First-principles data

r²SCAN run on MnFe2PtNi2 (P4mm) (remark: not the ground state) finished: length of lattice vector a = 2.698 angstrom, c = 10.36 angstrom
r²SCAN run on Mo8Cr (I4/mmm) finished: length of lattice vector a = 9.357 angstrom, c = 3.125 angstrom, crystal density = 9.950 g/cc, average nearest-neighbour interatomic distance = 2.679 angstrom, average nearest-neighbor distance around Mo (CN = 8) = 2.707 angstrom
r²SCAN run on TiCoPtCu (Pmmm), Zn substituting for Pt, 1 in 8 finished: length of lattice vector a = 3.515 angstrom, length of lattice vector b = 3.713 angstrom, c = 3.941 angstrom, mean distance between the dopant and its 12 nearest neighbours = 2.624 angstrom, relative change in volume per atom = -0.196 %
r²SCAN run on TiAl3-type Pd3Ta, substitutional Lu on the Pd site (site 1 of 2), 1 in 27 finished: length of lattice vector a = 3.935 angstrom, c = 8.019 angstrom, mean distance between the dopant and its 12 nearest neighbours = 2.864 angstrom, relative change in volume per atom = 1.801 %
r²SCAN run on CdZn3O4 (Pmm2), Al substituting for Zn (site 2 of 2), 1 in 12 finished: length of lattice vector a = 3.289 angstrom, length of lattice vector b = 6.733 angstrom, c = 4.625 angstrom, mean distance between the dopant and its 4 nearest neighbours = 1.793 angstrom, relative change in volume per atom = -0.513 %
r²SCAN run on MgAl2O4 spinel (Fd-3m) finished: length of lattice vector a = 8.078 angstrom, crystal density = 3.585 g/cc, average nearest-neighbour interatomic distance = 1.919 angstrom, average nearest-neighbor distance around Al (CN = 6) = 1.916 angstrom [experiment: a = 8.083 Å (spinel, powder, 294 K, quenched from 1273 K, X-ray diffraction), density 3.6 g/cm³]
GGA-PBEsol run on AlY, (001) film, about 11 Å thick finished: length of lattice vector a = 3.717 angstrom, length of lattice vector b = 11.57 angstrom, average nearest-neighbour interatomic distance = 2.890 angstrom, vertical distance between the top and bottom atoms = 8.959 angstrom
r²SCAN run on Tl2ReCl6 (Fm-3m), Te substituting for Cl, 1 in 24 (remark: not the ground state) finished: length of lattice vector a = 9.944 angstrom, average distance from the dopant site to its nearest neighbor = 2.544 angstrom, relative change in volume per atom = 1.395 %
r²SCAN run on Ti4P5 (I4/m) finished: length of lattice vector a = 7.792 angstrom, c = 4.961 angstrom, crystal density = 3.819 g/cc, average nearest-neighbour interatomic distance = 2.460 angstrom, average nearest-neighbor distance around Ti (CN = 6) = 2.481 angstrom
GGA-PBEsol run on CuGdO2 (P63/mmc), substitutional Sc on the Gd site, 1 in 8 finished: length of lattice vector a = 3.543 angstrom, c = 11.25 angstrom, mean distance between the dopant and its 6 nearest neighbours = 2.160 angstrom, relative change in volume per atom = -2.586 %
r²SCAN run on chalcopyrite InCuS2, substitutional Zr on the In site, 1 in 8 finished: length of lattice vector a = 5.507 angstrom, c = 11.22 angstrom, mean distance between the dopant and its 4 nearest neighbours = 2.482 angstrom, relative change in volume per atom = 0.288 %
GGA-PBEsol run on Ga3In (P4mm) finished: length of lattice vector a = 4.141 angstrom, c = 4.624 angstrom
HSE run on Zn3CdS2Te2 (Pm) finished: length of lattice vector a = 7.219 angstrom, length of lattice vector b = 4.174 angstrom, c = 7.250 angstrom
r²SCAN run on In3Pt2RhLa3 (P31m), substitutional Sn on the In site, 1 in 9 finished: length of lattice vector a = 7.760 angstrom, c = 4.106 angstrom, mean distance between the dopant and its 12 nearest neighbours = 3.214 angstrom, relative change in volume per atom = -0.077 %
r²SCAN run on CoPd5As (P4/mmm) finished: length of lattice vector a = 3.939 angstrom, c = 6.891 angstrom
r²SCAN run on Cu2Ni3La (P6/mmm) finished: length of lattice vector a = 5.049 angstrom, c = 3.927 angstrom
HSE run on PdTl2F6 (P-3m1), Pb substituting for Tl, 1 in 6 finished: length of lattice vector a = 5.970 angstrom, relative change in volume per atom = 1.306 %
rev-vdW-DF2 run on TaTe2 (Cm) finished: length of lattice vector a = 6.379 angstrom, length of lattice vector b = 3.685 angstrom, c = 13.82 angstrom, crystal density = 9.029 g/cc, average nearest-neighbour interatomic distance = 2.797 angstrom, average nearest-neighbor distance around Te (CN = 3) = 2.799 angstrom [experiment: TaTe2 (monoclinic, C2/m): density 9.4 g/cm³ (298 K)]
r²SCAN run on Pt2YCa (Fm-3m) finished: length of lattice vector a = 6.930 angstrom
HSE run on AlInPSb (P2221), substitutional As on the Sb site, 25% As finished: length of lattice vector a = 5.961 angstrom, length of lattice vector b = 5.962 angstrom, c = 5.946 angstrom, mean distance between the dopant and its 4 nearest neighbours = 2.580 angstrom, relative change in volume per atom = -2.779 %
r²SCAN run on LaFI2, substitutional Ba on the La site in a sheet, 1 in 9 finished: length of lattice vector a = 4.315 angstrom, vertical distance between the top and bottom atoms = 4.588 angstrom, mean distance between the dopant and its 3 nearest neighbours = 2.656 angstrom, areal strain based on area per atom = 0.333 %
r²SCAN run on Al2ZnO4 spinel (Fd-3m), substitutional C on the Zn site, 1 in 8 finished: length of lattice vector a = 8.107 angstrom, mean distance between the dopant and its 4 nearest neighbours = 1.966 angstrom, relative change in volume per atom = 0.964 %
r²SCAN run on Cr5Ba5O14 (P-3m1), substitutional F on the O site (2-fold site), 1 in 14 (remark: not the ground state) finished: length of lattice vector a = 5.749 angstrom, c = 12.13 angstrom, average distance from the dopant site to its nearest neighbor = 1.841 angstrom, relative change in volume per atom = 1.919 %
r²SCAN run on Ag2SiS3 (P21/c), substitutional Hg on the Ag site (4-fold site), 1 in 8 finished: length of lattice vector a = 6.654 angstrom, length of lattice vector b = 6.693 angstrom, c = 13.46 angstrom, mean distance between the dopant and its 4 nearest neighbours = 2.880 angstrom, relative change in volume per atom = 2.771 %
HSE run on wurtzite-derived Mg2PN3, substitutional Be on the Mg site, 1 in 16 finished: length of lattice vector a = 9.616 angstrom, length of lattice vector b = 5.590 angstrom, c = 4.719 angstrom, mean distance between the dopant and its 4 nearest neighbours = 1.877 angstrom, relative change in volume per atom = -1.641 %
r²SCAN run on Ca2Sn2AsP (P4mm) finished: length of lattice vector a = 4.218 angstrom, c = 8.912 angstrom, crystal density = 4.434 g/cc, average nearest-neighbour interatomic distance = 2.652 angstrom, min. internuclear distance = 2.473 angstrom
r²SCAN run on Al3In5P5As3 (P3m1) finished: length of lattice vector a = 4.099 angstrom, c = 27.06 angstrom
GGA-PBEsol run on triclinic WCuO4 (P-1) (remark: not the ground state) finished: length of lattice vector a = 4.693 angstrom, length of lattice vector b = 4.866 angstrom, c = 5.875 angstrom [experiment: a = 4.71, b = 5.845, c = 4.888 Å (on the paper's own axes)]
r²SCAN run on InZn7Ca2 (C222), substitutional Cu on the Zn site (site 3 of 5), 1 in 21 finished: length of lattice vector a = 6.027 angstrom, length of lattice vector b = 6.010 angstrom, c = 10.69 angstrom, mean distance between the dopant and its 4 nearest neighbours = 2.592 angstrom, relative change in volume per atom = -0.557 %
r²SCAN run on Al4Cu3Pt2 (P2/m), substitutional Co on the Cu site (next to 5 Al, 2 Cu and 3 Pt), 1 in 12 finished: length of lattice vector a = 5.057 angstrom, length of lattice vector b = 4.058 angstrom, c = 6.813 angstrom, mean distance between the dopant and its 10 nearest neighbours = 2.573 angstrom, relative change in volume per atom = -0.573 %
r²SCAN run on La2Ru2GeSi (P4mm) finished: length of lattice vector a = 4.290 angstrom, c = 7.132 angstrom
r2SCAN+rVV10 run on W2NbTaSe8 (P3m1), substitutional vanadium on the W site (site 2 of 2), 1 in 8 finished: length of lattice vector a = 3.382 angstrom, c = 25.97 angstrom, mean distance between the dopant and its 6 nearest neighbours = 2.504 angstrom, relative change in volume per atom = -0.117 %